Calculated properties

- LuScO$_{3}$ [P3m1, trigonal]: r²SCAN calculated minimum direct band gap 4.335 eV
- 1T-ZrSe2 [P-3m1], on the lattice of SnSe2: HSE calculated minimum direct band gap 1.553 eV [experiment: unstrained ZrSe2 (P-3m1): smallest direct gap 1.61 eV]